Simulation summary

DFT-PBEsol gives InGa2Sb3 in Imm2 a lattice constant a of 4.417 Å, a lattice constant b of 13.25 Å, a lattice constant c of 6.251 Å, a density of 5.624 g/cm³ and a mean distance to the nearest neighbour of 2.673 Å.

hybrid DFT (HSE06) predicts that antiperovskite Mg₃NSb has a lattice constant a of 4.337 Å, a density of 4.247 g/cm³ and a mean distance to the nearest neighbour of 2.348 Å.

DFT (r2SCAN) gives tetragonal SnAu₂MgSr in I-4m2, no. 119 a lattice constant a of 4.482 Å, a lattice constant c of 12.03 Å, a density of 8.584 g/cm³ and a mean distance to the nearest neighbour of 2.897 Å.

hybrid DFT (HSE06) predicts that tetragonal CrRb₂F₅ in P4/mmm, no. 123 has a lattice constant a of 6.323 Å, a lattice constant c of 3.885 Å, a density of 3.399 g/cm³, a mean distance to the nearest neighbour of 2.171 Å, a shortest distance from F to its first shell of neighbours of 1.893 Å and a longest distance from F to its first shell of neighbours of 1.943 Å.

hybrid DFT (HSE06) gives chalcostibite CuSbS2 in Pnma (-0.8% uniaxial strain along [010]) a lattice constant a of 6.073 Å, a lattice constant b of 3.776 Å, a lattice constant c of 14.63 Å, a density of 4.937 g/cm³, a mean distance to the nearest neighbour of 2.348 Å and a shortest distance from Cu to its first shell of neighbours of 2.317 Å. Measurements on CuSbS2 (Pnma) find a = 6.016, b = 3.797, c = 14.499 Å (powder XRD, on the paper's own axes). Measurements on unstrained CuSbS2 (chalcostibite, Pnma) find a density of 4.95 g/cm³ (natural mineral).

DFT-PBEsol predicts that orthorhombic germanium(IV) sulfide (GeS₂) in Fdd2, no. 43 (ε_[010] = +1.6%, uniaxial) has a lattice constant a of 10.97 Å, a lattice constant b of 22.91 Å, a lattice constant c of 7.977 Å, a density of 2.718 g/cm³, a mean distance to the nearest neighbour of 2.230 Å and a shortest distance from S to its first shell of neighbours of 2.227 Å. Measurements on GeS2 (Fdd2) find a = 11.66, b = 22.34, c = 6.86 Å (diffraction, on the paper's own axes). Measurements on unstrained GeS2 (orthorhombic, Fdd2) find a density of 3.01 g/cm³ (298 K).

DFT (r2SCAN) predicts that trigonal yttrium oxyselenide (Y₂O₂Se) in P-3m1, no. 164 (under biaxial strain of +1.2% in the (0001) plane) has a lattice constant a of 3.878 Å, a lattice constant c of 6.748 Å, a density of 5.455 g/cm³, a mean distance to the nearest neighbour of 2.401 Å, a shortest distance from O to its first shell of neighbours of 2.256 Å and a longest distance from O to its first shell of neighbours of 2.308 Å.

DFT-PBEsol gives orthorhombic RhV in Cmmm, no. 65 a lattice constant a of 5.766 Å, a lattice constant b of 6.617 Å, a lattice constant c of 2.757 Å, a density of 9.713 g/cm³ and a mean distance to the nearest neighbour of 2.482 Å.

DFT (r2SCAN) predicts that tetragonal ZnCdMg₂O₄ in P-4m2, no. 115 (under biaxial strain of +3% in the (001) plane) has a lattice constant a of 3.407 Å, a lattice constant c of 8.925 Å, a density of 4.654 g/cm³, a mean distance to the nearest neighbour of 2.011 Å, a shortest distance from Zn to its first shell of neighbours of 1.995 Å and a longest distance from Zn to its first shell of neighbours of 1.995 Å.

DFT (r2SCAN) gives monoclinic SnLa₄Ge₃ in Cm, no. 8 (under biaxial strain of -2% in the (010) plane) a lattice constant a of 9.218 Å, a lattice constant b of 8.538 Å, a lattice constant c of 6.091 Å, a density of 6.681 g/cm³, a mean distance to the nearest neighbour of 2.960 Å and a shortest distance from Sn to its first shell of neighbours of 2.858 Å.

DFT-PBEsol gives orthorhombic GaInSSe in Pmn2₁, no. 31 a lattice constant a of 3.881 Å, a lattice constant b of 4.556 Å, a lattice constant c of 10.30 Å, a density of 5.388 g/cm³, a mean distance to the nearest neighbour of 2.423 Å and a mean distance from Se to its 3 nearest neighbours of 2.542 Å.

DFT (r2SCAN) gives monoclinic CdRbClBr₂ in P2₁/m, no. 11 a lattice constant a of 8.672 Å, a lattice constant b of 4.265 Å, a lattice constant c of 8.965 Å, a density of 4.005 g/cm³, a mean distance to the nearest neighbour of 2.757 Å and a β of the conventional cell of 100.5 °.

r2SCAN+D3(BJ) gives orthorhombic RuNO₂F₆ in Cmmm, no. 65 (pressure: 6 GPa) a lattice constant a of 6.197 Å, a lattice constant b of 6.610 Å, a lattice constant c of 5.336 Å, a density of 3.967 g/cm³ and a mean distance to the nearest neighbour of 1.632 Å.

DFT (r2SCAN) gives tetragonal PtPdCo₂ in P4/mmm, no. 123 a lattice constant a of 2.684 Å, a lattice constant c of 3.704 Å, a density of 13.05 g/cm³, a mean distance to the nearest neighbour of 2.652 Å, a mean distance from Pt to its 12 nearest neighbours of 2.663 Å and a mean distance from Pd to its 12 nearest neighbours of 2.663 Å.

hybrid DFT (HSE06) predicts that orthorhombic CdCu₂SiS₂Se₂ in Fmm2, no. 42 (pressure: 2 GPa) has a lattice constant a of 7.833 Å, a lattice constant b of 7.908 Å, a lattice constant c of 10.56 Å, a density of 4.970 g/cm³, a mean distance to the nearest neighbour of 2.265 Å and a shortest distance from Cd to its first shell of neighbours of 2.563 Å.

hybrid DFT (HSE06) gives β-zinc molybdate (ε_[001] = -1.5%, uniaxial) a lattice constant a of 4.727 Å, a lattice constant b of 5.838 Å, a lattice constant c of 4.782 Å, a density of 5.672 g/cm³, a mean distance to the nearest neighbour of 1.834 Å and a shortest distance from O to its first shell of neighbours of 1.756 Å. In the lab, ZnMoO4 (P2/c) shows a = 4.699, b = 5.749, c = 4.904 Å (powder X-ray diffraction, on the paper's own axes). In the lab, unstrained ZnMoO4 (P-1) shows a density of 4.34 g/cm³.